Computed values

| Formula | Symmetry | Case | observed | Method | Remark | Result |
|---|---|---|---|---|---|---|
| Ti2PtCuAl2 | P-6m2 | (11-20) surface, 6.5 Å film | - | PBEsol | - | work function 4.75 eV |
| ScAl5N6 | P31m | - | - | GW (G0W0 from r2SCAN) | - | computed smallest direct gap 5.577 eV |
| V3Mo2Ru | Cmmm | (010) surface, 19.2 Å film | - | HSE06 | - | computed band gap 0.00 eV |
| Ti4VAl2C3 | R3m | neutral titanium vacancy (site 3 of 4), 40-atom cell | - | r2SCAN+D3(BJ)-ATM | - | density of states within about 0.4 eV of the Fermi level 0.367 states/eV per atom |
| CuB2C8N8 | C2/m | - | - | LDA | - | net magnetic moment 0.05 μB/atom |
| Hf2VSnS8 | P2/m | - | - | r²SCAN | - | largest spin moment on one atom 1.089 μB |
| Ni8N | Fm-3m | (111) surface, 4.1 Å film | - | optPBE-vdW | - | density of states within about 0.2 eV of the Fermi level 1.713 states/eV per atom |
| Sr2CoZnO2Se2 | Cm | neutral Co vacancy, 32-atom cell | - | HSE06 | - | computed gap between filled and empty levels 0.000 eV; largest spin moment on one atom 2.401 μB |
| MgCrPd6 | Pmmm | V substituting for Cr, 1 in 4 | - | HSE06 | - | density of states within about 0.4 eV of the Fermi level 0.550 states/eV per atom; spin polarisation near the Fermi level -29.28 %; largest spin moment on one atom 3.756 μB |
| SnGeO4 | C2/m | (001) surface, 14.8 Å film | - | PBEsol | - | electron affinity 5.97 eV |
| AgNiSO4F | P-1 | neutral oxygen vacancy (site 2 of 4), 32-atom cell | - | AM05 | - | net spin moment of the cell 0.000 μB; largest spin moment on one atom 1.582 μB |
| TiMoSeTe3 | P3m1 | - | - | HSE12s | - | density of states within about 0.4 eV of the Fermi level 0.148 states/eV per atom |
| PbB2Se4 | I422 | (100) surface, 3.7 Å film | - | LDA | - | electron affinity 4.73 eV |
| ScAuIn | P-6m2 | (11-20) surface, 4.7 Å film | - | r²SCAN | - | mean distance to the nearest neighbour 2.856 Å; distance between the film's outermost nuclei 3.201 Å; shortest distance between two atoms 2.855 Å |
| CsMgBi | P4/nmm | (100) surface, 7.5 Å film | - | HSE06 | - | computed band gap 0.92 eV |
| Sn5Ge4Si | C2 | - | - | PBEsol | doubtful: it relaxed to a cell whose proportions differ from the given one's by over 8% | density of states within about 0.4 eV of the Fermi level 0.113 states/eV per atom |
| Ga5N2P2Sb | Cm | neutral Ga vacancy (site 3 of 5), 30-atom cell, from the pure elements | - | HSE06 | doubtful: it includes the strain energy of another functional's geometry | formation energy 2.93 eV |
| W3Mo3Cr2N8 | P3m1 | carbon-for-nitrogen substitution (site 8 of 8), 4.17% C | - | r2SCAN+rVV10 | - | density of states within about 0.4 eV of the Fermi level 0.451 states/eV per atom |
| tetragonal YNbO4 | I4_1/a | (001) surface, 10.9 Å film | - | PBEsol | - | surface energy 0.92 J/m2 |
| double perovskite MgLa2GeO6 | - | rhenium-for-germanium substitution, 1 in 4 | - | TASK | - | net spin moment of the cell 3.003 μB |
| La8Rh5Ag | I-4 | - | - | r²SCAN | - | density of states within about 0.4 eV of the Fermi level 0.605 states/eV per atom |
| InGa2PSb2 | Cm | (010) surface, 4.2 Å film | - | LDA | doubtful: it includes the strain energy of another functional's geometry | surface energy 0.55 J/m2 |
| Bi2OSF2 | Pmc2_1 | (110) surface, 10.3 Å film | - | PBEsol | - | mean distance to the nearest neighbour 2.308 Å; distance between the film's outermost nuclei 9.447 Å; shortest distance between two atoms 2.168 Å |
| Tl2MnSnTe4 | I-42m | - | - | r²SCAN | not the ground state | formation energy -0.41 eV/atom |
| FeIr5 | Cm | (010) surface, 4.1 Å film | - | HSE06 | - | net magnetic moment 0.74 μB/atom |
| Cr23C6-type Fe23B6 | Fm-3m | - | - | PBEsol | doubtful | density of states within about 0.4 eV of the Fermi level 0.905 states/eV per atom |
| AlB2 | P6/mmm | (11-20) surface, 9.0 Å film | - | r²SCAN | - | mean distance to the nearest neighbour 1.911 Å; distance between the film's outermost nuclei 7.917 Å; shortest distance between two atoms 1.658 Å |
| monoclinic LaVO4 | - | - | b = 7.283 Å (powder XRD at ambient pressure, on the paper's own axes) | PBEsol | - | lattice constant a 6.661 Å; lattice constant b 7.245 Å; lattice constant c 8.323 Å; β of the conventional cell 125.5 ° |
| PdAuAgCu | P4mm | (110) surface, 8.1 Å film | - | v2-sregTM | - | work function 4.77 eV |
| SnGe2Si7 | Imm2 | cobalt-for-silicon substitution (site 4 of 7), 1 in 35 | - | r²SCAN | - | computed gap between filled and empty levels 0.000 eV |
| Fe6BSi2 | P31m | - | - | PBEsol+DMFT | - | largest lasting moment of a d shell in the paramagnet 1.533 μB; largest instantaneous moment of a d shell 2.145 μB |
| Ta4IrCo | P4/mcc | (101) surface, 5.9 Å film | - | PBEsol | - | density of states within about 0.2 eV of the Fermi level 1.120 states/eV per atom |